Ni5CaSi3 in Pnma; GGA-PBEsol; volume per atom: 12.7 A^3/atom
ZnDyCsSe3 in Cmcm; r²SCAN+rVV10; volume per atom: 29.6 A^3/atom; vs lab value: volume 29.59 Å³/atom (153 K, diffraction)
Hf8Cr8PbAg7S32 in Fmm2; r²SCAN; volume per atom: 20.8 A^3/atom
LiPt in P-6m2; r²SCAN; volume per atom: 13.6 A^3/atom; vs lab value: volume 13.62 Å³/atom (diffraction)
CaSHBr in P63mc, without spin polarization; r²SCAN+rVV10; volume per atom: 24.3 A^3/atom
CrMoZr in Imma; r²SCAN; volume per atom: 17.2 A^3/atom
WMnCu6Se8 in F-43m; r²SCAN+rVV10; volume per atom: 21.2 A^3/atom
Fe2GeO5 in P-1; HSE; volume per atom: 11.1 A^3/atom
InBiTe in P-3m1; r²SCAN; volume per atom: 38.1 A^3/atom
Ga2GeTe in I-42d; HSE; volume per atom: 26.8 A^3/atom
Ag3SbS4 in Pmn21; HSEsol; volume per atom: 23.5 A^3/atom
bismuthyl nitrate (BiO(NO3)) in Aem2; r²SCAN+rVV10; volume per atom: 13.1 A^3/atom
Cd2Ga2Se5 in P21; r²SCAN; volume per atom: 26.4 A^3/atom
Co2Mn5 in R-3m; r²SCAN; volume per atom: 12.7 A^3/atom
BiGaO3 in Pcca; HSE06+D3; volume per atom: 13.5 A^3/atom
SbSi2Te4 in C2/m; r²SCAN+rVV10; volume per atom: 28.8 A^3/atom
Fe15O16 in P1; r²SCAN+U; volume per atom: 10.7 A^3/atom
HgSHBr in P63mc; r²SCAN+rVV10; volume per atom: 21.9 A^3/atom
ordered Hf0.5Ti0.5Ru in P4/mmm; r²SCAN; volume per atom: 15.7 A^3/atom
Nb2Se in C2/m; GGA-PBEsol; volume per atom: 18.2 A^3/atom; vs lab value: volume 18.51 Å³/atom (diffraction)
Sn8CdPb7Te16 in Cm; HSEsol; volume per atom: 31.8 A^3/atom
ilmenite-type magnesium metagermanate; r²SCAN; volume per atom: 9.7 A^3/atom; vs lab value: volume 9.67 Å³/atom (diffraction)
NbZr8Y7N16 in P-1; r²SCAN; volume per atom: 12.9 A^3/atom
Al2NiMn in P4/mmm; r²SCAN; volume per atom: 12.7 A^3/atom
Tm2NpO6 in P42/mnm; r²SCAN; volume per atom: 14.1 A^3/atom
low-temperature trivanadium pentoxide; HSE; volume per atom: 10.2 A^3/atom; vs lab value: volume 10.24 Å³/atom (diffraction)
InPd4As in Pnma; r²SCAN; volume per atom: 16.2 A^3/atom
V3MgO9 in C2/c; r²SCAN; volume per atom: 15.9 A^3/atom
Sr24Nb15O64As in R3m; r²SCAN; volume per atom: 15.6 A^3/atom
N7H32SbTe4Br24 in P-43m; HSE06+D3; volume per atom: 18.0 A^3/atom
TcZr in Pm-3m; r²SCAN; volume per atom: 17.6 A^3/atom
Sn2PdCs6 in R-3m, without spin polarization; r²SCAN; volume per atom: 49.2 A^3/atom